Computed values

crystal  space group  lab value  functional  remark  result
GaAl3As4  P-43m  -  r2SCAN  -  phonon cutoff frequency 395 cm^-1; maximum longitudinal phonon frequency at the Gamma point 395 cm^-1; centroid of the phonon DOS 225 cm^-1; Debye temperature from the mean lattice vibrational frequency 432 K; largest phonon band gap 70 cm^-1; phonon zero-point energy E$_{ZP}$ 41.9 meV atom⁻¹
triclinic Ca$_{2}$P$_{2}$O$_{7}$·2H$_{2}$O  -  -  r2SCAN  -  phonon cutoff frequency 3495 cm^-1; centroid of the phonon DOS 758 cm^-1; Debye temperature from the mean lattice vibrational frequency 1454 K; largest phonon band gap 1595 cm^-1; phonon zero-point energy E$_{ZP}$ 140.9 meV atom⁻¹; c$_{V}$(298 K) 0.850 J/(g K)
Cu$_{2}$MgSe$_{2}$  #166  -  r2SCAN  -  phonon cutoff frequency 346 cm^-1; maximum longitudinal phonon frequency at the Gamma point 341 cm^-1; centroid of the phonon DOS 141 cm^-1; Debye temperature from the mean lattice vibrational frequency 271 K; largest phonon band gap 22 cm^-1; phonon zero-point energy E$_{ZP}$ 26.3 meV atom⁻¹
BaGa$_{2}$Se$_{2}$S$_{2}$  #66  -  r²SCAN+rVV10  -  phonon cutoff frequency 371 cm^-1; centroid of the phonon DOS 173 cm^-1; Debye temperature from the mean lattice vibrational frequency 332 K; largest phonon band gap 10 cm^-1; phonon zero-point energy E$_{ZP}$ 32.2 meV atom⁻¹; c$_{V}$(298 K) 0.325 J/(g K)
Na$_{3}$AuO$_{2}$  #136  -  r2SCAN  -  phonon cutoff frequency 619 cm^-1; maximum longitudinal phonon frequency at the Gamma point 619 cm^-1; centroid of the phonon DOS 240 cm^-1; Debye temperature from the mean lattice vibrational frequency 461 K; largest phonon band gap 117 cm^-1; phonon zero-point energy E$_{ZP}$ 44.7 meV atom⁻¹
Ba2Cu(AsO4)2  C2/m  -  r2SCAN  -  phonon cutoff frequency 911 cm^-1; maximum longitudinal phonon frequency at the Gamma point 905 cm^-1; centroid of the phonon DOS 350 cm^-1; Debye temperature from the mean lattice vibrational frequency 671 K; largest phonon band gap 212 cm^-1; phonon zero-point energy E$_{ZP}$ 65.1 meV atom⁻¹
Zn$_{2}$GeTe$_{4}$  #121  -  r²SCAN+rVV10  -  phonon cutoff frequency 238 cm^-1; maximum longitudinal phonon frequency at the Gamma point 233 cm^-1; centroid of the phonon DOS 127 cm^-1; Debye temperature from the mean lattice vibrational frequency 243 K; largest phonon band gap 23 cm^-1; phonon zero-point energy E$_{ZP}$ 23.6 meV atom⁻¹
Ba$_{2}$LaNbO$_{6}$  #148  -  r2SCAN  -  phonon cutoff frequency 765 cm^-1; centroid of the phonon DOS 257 cm^-1; Debye temperature from the mean lattice vibrational frequency 493 K; largest phonon band gap 154 cm^-1; phonon zero-point energy E$_{ZP}$ 47.8 meV atom⁻¹; c$_{V}$(298 K) 0.353 J/(g K)
CdCl2-type cobalt chloride  -  -  r²SCAN+U+rVV10  -  phonon cutoff frequency 287 cm^-1; maximum longitudinal phonon frequency at the Gamma point 284 cm^-1; centroid of the phonon DOS 183 cm^-1; Debye temperature from the mean lattice vibrational frequency 352 K; largest phonon band gap 0 cm^-1; phonon zero-point energy E$_{ZP}$ 34.1 meV atom⁻¹
BaZnBi2  I4/mmm  -  r²SCAN+rVV10  has imaginary modes; may be too low, without LO-TO splitting  phonon cutoff frequency 166 cm^-1
Mg$_{2}$Mn$_{3}$O$_{8}$  #12  -  r²SCAN+U  -  phonon cutoff frequency 746 cm^-1; maximum longitudinal phonon frequency at the Gamma point 734 cm^-1; centroid of the phonon DOS 426 cm^-1; Debye temperature from the mean lattice vibrational frequency 817 K; largest phonon band gap 0 cm^-1; phonon zero-point energy E$_{ZP}$ 79.2 meV atom⁻¹
Cs$_{3}$(NH$_{3}$)$_{4}$F$_{3}$  #220  -  r2SCAN  -  phonon cutoff frequency 3436 cm^-1; centroid of the phonon DOS 1059 cm^-1; Debye temperature from the mean lattice vibrational frequency 2032 K; largest phonon band gap 1556 cm^-1; phonon zero-point energy E$_{ZP}$ 197.0 meV atom⁻¹; c$_{V}$(298 K) 0.568 J/(g K)
BiZrO4  P-1  -  r2SCAN  -  phonon cutoff frequency 734 cm^-1; maximum longitudinal phonon frequency at the Gamma point 734 cm^-1; centroid of the phonon DOS 322 cm^-1; Debye temperature from the mean lattice vibrational frequency 618 K; largest phonon band gap 14 cm^-1; phonon zero-point energy E$_{ZP}$ 59.9 meV atom⁻¹
V2O4F  Cc  -  r²SCAN+U  -  phonon cutoff frequency 1031 cm^-1; centroid of the phonon DOS 396 cm^-1; Debye temperature from the mean lattice vibrational frequency 759 K; largest phonon band gap 175 cm^-1; phonon zero-point energy E$_{ZP}$ 73.6 meV atom⁻¹; c$_{V}$(298 K) 0.692 J/(g K)
distrontium cuprate  #71  Debye temperature 470.8 K (calorimetric, relaxation calorimetry)  r2SCAN  -  phonon cutoff frequency 562 cm^-1; maximum longitudinal phonon frequency at the Gamma point 560 cm^-1; centroid of the phonon DOS 264 cm^-1; Debye temperature from the mean lattice vibrational frequency 506 K; largest phonon band gap 0 cm^-1; phonon zero-point energy E$_{ZP}$ 49.1 meV atom⁻¹
Cu2MgO4  I41/a  -  r2SCAN  -  phonon cutoff frequency 708 cm^-1; maximum longitudinal phonon frequency at the Gamma point 708 cm^-1; centroid of the phonon DOS 385 cm^-1; Debye temperature from the mean lattice vibrational frequency 739 K; largest phonon band gap 34 cm^-1; phonon zero-point energy E$_{ZP}$ 71.7 meV atom⁻¹